## AlBiO$_{3}$ (P6$_{3}$/mmc, no. 194), at the lattice parameters of InAlO$_{3}$
HSE06@PBE results
calculated energy gap: 2.3 eV

## InGaO3 (R3c)
HSE results
calculated energy gap: 3.4 eV
experimental value: InGaO3 (β-Ga2O3 type, C2/m): band gap = 3.3 eV (approximate)

## 4H-SiC, uniaxially strained by +2.4% along [1$\bar{1}$00]
PBE0@PBE results
calculated energy gap: 3.7 eV
experimental value: unstrained SiC (4H, P63mc): band gap = 3.26 eV (indirect)

## Mg$_{2}$SO (P4/mmm, no. 123)
HSE06@PBE results
calculated energy gap: 4.6 eV

## Ti$_{3}$SrBa$_{2}$O$_{9}$ (Cmmm, no. 65)
GGA-PBEsol results
calculated energy gap: 1.8 eV

## WBiLiO$_{6}$ (Imma, no. 74), at the lattice parameters of LiSbWO$_{6}$
HSE06@PBE results
calculated energy gap: 3.2 eV

## Mg2AsTe2 (P63/mmc), at 1.5 GPa
TPSS results
calculated energy gap: 0.0 eV

## A7 Sb, at p = 1.5 GPa
GGA-PBE results
calculated energy gap: 0.0 eV
experimental value: Sb (amorphous) at ambient pressure: band gap = 0.1 eV

## Hg$_{2}$SeTe (P$\bar{4}$m2, no. 115), at the lattice parameters of Cd$_{2}$SeTe
LDA results
calculated energy gap: 0.0 eV

## Sn3Si7 (R3m), -0.75% biaxial strain in the (0001) plane
TPSS results
calculated energy gap: 0.0 eV

## cubic TiBaO$_{3}$, uniaxially strained by -2% along [001]
HSE results
calculated energy gap: 3.2 eV
experimental value: unstrained TiBaO3 (Pm-3m): band gap = 3.41 eV (thermal gap from high-temperature equilibrium conductivity (above 600 C), conductivity minimum vs PO2)

## delafossite CuScO$_{2}$ (R$\bar{3}$m, no. 166), at p = 1.5 GPa
GGA-PBEsol results
calculated energy gap: 2.2 eV
experimental value: CuScO2 (3-layer polytype, R-3m) at ambient pressure: optical gap = 3.88 eV (powder, UV-vis absorption spectra)

## YKS$_{2}$ (R$\bar{3}$m, no. 166)
PBE0@PBE results
calculated energy gap: 4.2 eV
experimental value: YKS2 (R-3m): optical gap = 4.01 eV (at room temperature, from photoluminescence excitation spectra, on an Eu-doped single crystal)

## Sc7InN8 (P2/m)
GGA-PBEsol results
calculated energy gap: 0.3 eV

## Mg$_{2}$Br$_{3}$I (P3m1, no. 156), uniaxially strained by -1.5% along [11$\bar{2}$0]
GW (G0W0@PBE) results
calculated energy gap: 4.7 eV

## Ga$_{2}$TeSe (P3m1, no. 156), ordered, space group P3m1, 33% unlike pairs
PBEsol+D3(BJ) results
remark: doubtful: the gap is so narrow that the bands may be crossed or inverted
calculated energy gap: 0.1 eV
experimental value: GaTe0.5Se0.5 (alloy, monoclinic, C2/m): band gap = 1.8 eV (nanostructure, photoluminescence)

## GaIn$_{3}$PSb$_{3}$ (Pmm2, no. 25), +3.6% uniaxial deformation along [001], cell otherwise fixed
GGA-PBE results
calculated energy gap: 0.0 eV

## Ga$_{3}$InSe$_{4}$ (P3m1, no. 156)
PBE+D3(BJ) results
calculated energy gap: 0.5 eV

## Y$_{4}$PSe$_{3}$ (Pm$\bar{3}$m, no. 221), at the lattice parameters of Y$_{4}$PS$_{3}$
r²SCAN results
calculated energy gap: 0.0 eV

## HfSnO4 (R-3m)
GGA-PBEsol results
calculated energy gap: 2.3 eV

## MoW$_{2}$NbSe$_{8}$ (Pmm2, no. 25), -3.6% uniaxial deformation along [001], cell otherwise fixed
rev-vdW-DF2 results
calculated energy gap: 0.0 eV

## AlBN2 (Pmma)
GW (G0W0@PBE) results
calculated energy gap: 3.7 eV

## Zr$_{2}$Au$_{2}$K$_{2}$PN$_{3}$ (Fmm2, no. 42)
HSE06@PBE results
calculated energy gap: 1.0 eV

## Th2PO2I (P4mm)
HSE03 results
calculated energy gap: 0.8 eV

## MgZnTe2 (P3m1)
PBE0 results
calculated energy gap: 2.8 eV

## TiO$_{2}$ (P3$_{1}$21, no. 152)
HSE results
calculated energy gap: 5.0 eV
experimental value: TiO2 (anatase, I41/amd): band gap = 3.3 eV (approximate value)

## HgCdSSe (Pmm2), on the lattice of HgZnSSe
HSE results
calculated energy gap: 1.1 eV

## PtRuZn$_{2}$ (P4/mmm, no. 123), at p = 2 GPa
LDA results
calculated energy gap: 0.0 eV

## MgGeO$_{3}$ (R32, no. 155), under biaxial strain of -1.2% in the (0001) plane
HSE results
calculated energy gap: 5.0 eV
experimental value: unstrained MgGeO3 (Pbca): optical gap = 5.68 eV (polycrystal, 295 K, diffuse reflectance)

## Al$_{3}$GaN$_{4}$ (P3m1, no. 156), uniaxially strained by -0.8% along [0001]
PBE0 results
calculated energy gap: 5.7 eV
experimental value: Al0.75Ga0.25N (alloy, wurtzite, P63mc): band gap = 5.25 eV (film, 300 K, deep-UV photoluminescence)

## NiMo$_{2}$ (P$\bar{3}$m1, no. 164)
GGA-PBEsol results
calculated energy gap: 0.0 eV

## TaHf5C4Si2 (P-3m1)
PBE+SOC results
calculated energy gap: 0.0 eV